1. Nb4N5 in P63/mmc, no spin: r2SCAN V/N 11 Å^3/atom; vs experiment: Nb4N5 (I4/m): volume = 11.28 Å³/atom (diffraction)
2. Sn5O(AsO4)6 in #148: r2SCAN V/N 16 Å^3/atom
3. CuPS3 in P42/mnm, no spin: r2SCAN V/N 21 Å^3/atom
4. columbite-type NiNb2O6: r2SCAN+U V/N 11 Å^3/atom; vs experiment: volume = 11.16 Å³/atom (diffraction)
5. Li7CuSi4O12 in #1: r2SCAN V/N 10 Å^3/atom
6. Ir4Si (iridium silicide) in #65: r2SCAN V/N 15 Å^3/atom
7. Sr3LaH9 (strontium lanthanum hydride) in #123: r2SCAN V/N 15 Å^3/atom
8. Ni2RhSi6 (nickel rhodium silicide) in #139: r2SCAN V/N 14 Å^3/atom
9. Ag13In7Ga7IO28 in #143: HSEsol V/N 13 Å^3/atom
10. NbFe6Ge6 (niobium iron germanide) in #71: r2SCAN V/N 14 Å^3/atom; vs experiment: NbFe6Ge6 (P6/mmm): volume = 13.40 Å³/atom (diffraction)
11. In3Al3SiS8 in #2: r2SCAN+rVV10 V/N 25 Å^3/atom
12. K2BaV2(PO4)4 in P-1: r2SCAN+U V/N 14 Å^3/atom
13. W3IrB3 (tungsten iridium boride) in #63: r2SCAN V/N 11 Å^3/atom
14. Sn2Te3 (tin telluride) in #166: PBEsol V/N 30 Å^3/atom
15. CaAs2O6 in #15: r2SCAN V/N 16 Å^3/atom
16. KBa5(BO3)3Te in #140: HSE06 V/N 18 Å^3/atom
17. CdZn2Sn3N6 (cadmium zinc tin nitride) in #7: r2SCAN+rVV10 V/N 14 Å^3/atom
18. Y23Ir20 in P-3m1: r2SCAN V/N 21 Å^3/atom
19. NaCaAlAs2 (sodium calcium aluminum arsenide) in #36: r2SCAN+rVV10 V/N 24 Å^3/atom
20. ZnZr(PO4)2 in #119: r2SCAN V/N 10 Å^3/atom
21. Hf3Ta2N6 (hafnium tantalum nitride) in #164: r2SCAN V/N 12 Å^3/atom
22. PbCu16Be7Ge7SiTe32 in #1: HSEsol V/N 25 Å^3/atom
23. LuZr2N in P-3m1: r2SCAN V/N 19 Å^3/atom
24. calcite-type SrCO3: HSE06 V/N 14 Å^3/atom; vs experiment: SrCO3 (Pnma): volume = 12.95 Å³/atom (diffraction)